DFT results

Bi₄Ge₃O₁₂ in I-43d / revPBE (remark: of the electrons alone, at long wavelengths) / refractive index: 2.10 / birefringence: 0.000; vs lab value: refractive index = 2.07 (eulytine, single crystal, 298 K)
BaNd₂ZnO₅ in I4/mcm / r2SCAN (remark: of the electrons alone, at long wavelengths) / refractive index: 2.11 / birefringence: 0.0213
paraelectric SbSI / r2SCAN+rVV10 (remark: of the electrons alone, at long wavelengths) / refractive index: 3.02 / birefringence: 0.940; vs lab value: SbSI (phase not stated): refractive index = 3.2 (middle principal value)
chalcopyrite AgGaS₂ in I-42d / LDA (remark: of the electrons alone, at long wavelengths) / refractive index: 2.79 / birefringence: 0.0329; vs lab value: refractive index = 2.4 (chalcopyrite), size of the birefringence = 0.054 (ne < no)
InI in Cmcm / r2SCAN+rVV10 (remark: of the electrons alone, at long wavelengths) / refractive index: 3.03 / birefringence: 0.270
ferroelectric LiNbO₃ / PBE0 (remark: of the electrons alone, at long wavelengths) / refractive index: 2.12 / birefringence: 0.0681; vs lab value: refractive index = 2.21 (at 1550 nm), size of the birefringence = 0.09 (single crystal, at 589 nm)
Ba₂CoWO₆ in Fm-3m / PBE+U (remark: of the electrons alone, at long wavelengths) / refractive index: 2.25 / birefringence: 0.000
kotoite-type Ni₃(BO₃)₂ / revPBE+D3 (remark: D3 may have made this false; of the electrons alone, at long wavelengths) / refractive index: 2.48 / birefringence: 0.153
perovskite NdScO₃, with r2SCAN cell and atomic positions / r2SCAN with independent particles and HSE06's gap, at 589 nm / refractive index: 2.07 / birefringence: 0.0508; vs lab value: NdScO3 (Pnma): refractive index = 2.15 (film, ellipsometry at 400 nm)
Zn₂Te₃O₈ in C2/c / BLYP (remark: it relaxed far from the starting structure; of the electrons alone, at long wavelengths) / refractive index: 1.94 / birefringence: 0.335
scheelite-type BaWO4 in I41/a / LDA (remark: of the electrons alone, at long wavelengths) / refractive index: 1.91 / birefringence: 0.00500; vs lab value: refractive index = 1.84
γ-CuI / LDA (remark: of the electrons alone, at long wavelengths) / refractive index: 2.61 / birefringence: 0.000; vs lab value: refractive index = 2.346 (cubic, at 589 nm)